{"compound": "cesium silver bismuth bromide double perovskite", "system": "at the r2SCAN+rVV10 geometry", "method": "r²SCAN0", "calculated minimum direct band gap [eV]": 4.13, "experiment": "Cs2AgBiBr6 (Fm-3m): smallest direct gap 2.5 eV (film, optical absorption)"}